| Crystal | Space group | observed | Functional | Remark | Result |
|---|---|---|---|---|---|
| Er2Be6O9 | C2, #5 | - | PBE | 4f levels left out | calculated Eg^dir 1.97 eV |
| LiBO2 | Cmc21, #36 | LiBO2 (P21/c): optical gap 7.56 eV (vacuum-UV transmission cutoff); LiBO2 (phase not stated): density 2.18 g/cm³ (298 K, monoclinic) | HSE06 | - | calculated Eg^dir 6.99 eV; theoretical density 2.14 g/cc |